First-principles data

Sr7CaAl16Si16O64 [P-3, trigonal] | r2SCAN meta-GGA | E_form: -3.26 eV atom⁻¹
strontium antimonide (SrSb2) [C2/m, monoclinic] | r2SCAN meta-GGA | crystal density: 5.32 g/cc | energy relative to the most stable decomposition products: 97 meV/atom | cohesive energy of the solid: 3.01 eV atom⁻¹ | DOS(E_F): 0.33 per eV per atom
samarium copper sulfide (SmCuS2) [P3m1, trigonal] | HSE06 hybrid DFT | V/N: 21.5 Å³ per atom [measured: SmCuS2 (P21/c): volume = 19.28 Å³/atom (diffraction)]
BiScO4 [P2/c], neutral O vacancy | r2SCAN meta-GGA | net magnetic moment of the vacancy supercell relative to the pristine supercell: 0.00 μB
Nd3Si2S8Br [C2/c] | HSE06 hybrid DFT (remark: 4f levels left out) | theoretical lowest direct bandgap: 3.68 eV | theoretical fundamental gap including spin–orbit effects: 3.62 eV
LuSc(BO3)2 [R-3, rhombohedral] | HSE06 hybrid DFT | theoretical lowest direct bandgap: 6.59 eV | crystal density: 5.25 g/cc | energy relative to the most stable decomposition products: 7 meV/atom
TlSbTe2 [R-3m, rhombohedral] | r2SCAN meta-GGA | crystal density: 7.05 g/cc | energy relative to the most stable decomposition products: -24 meV/atom | cohesive energy of the solid: 2.54 eV atom⁻¹ [measured: density = 7.26 g/cm³]
PdGeS [Pca21, orthorhombic] | r2SCAN+rVV10 | shear elastic modulus: 65 GPa | E-modulus: 167 GPa